| formula | symmetry | system | experiment | theory | remark | result |
|---|---|---|---|---|---|---|
| Zn2AuZr3 | P4/mmm | - | - | DFT (PBEsol) | - | bulk modulus 126 GPa |
| KBrCl2 | R-3m | - | - | DFT (PBEsol) | - | V/N 27.8 Å3/atom |
| Zn3CdMg2Se6 | P3m1 | - | - | MACE-MPA-0+D3(BJ) (machine-learned potential) | without LO-TO splitting | highest-frequency Γ mode without LO–TO splitting 318 cm^-1 |
| Na2AgAs | Cmcm | - | - | r2SCAN meta-GGA | without LO-TO splitting | highest-frequency Γ mode without LO–TO splitting 242 cm^-1 |
| α-Ga2O3 | R-3c | (10-10) biaxial strain, ε = -1.2% | unstrained Ga2O3 (C2/m): volume 10.44 Å³/atom (273 K, diffraction) | BLYP | - | V/N 10.4 Å3/atom |
| Pd5Co | Cmmm | - | - | r2SCAN meta-GGA | without LO-TO splitting | highest-frequency Γ mode without LO–TO splitting 219 cm^-1 |
| Ca2NaSbO | P4/mmm | - | - | DFT (PBEsol) | - | V/N 20.8 Å3/atom |
| Sc2Au3Zn | P-3m1 | - | - | HSE06 hybrid DFT | - | V/N 18.3 Å3/atom |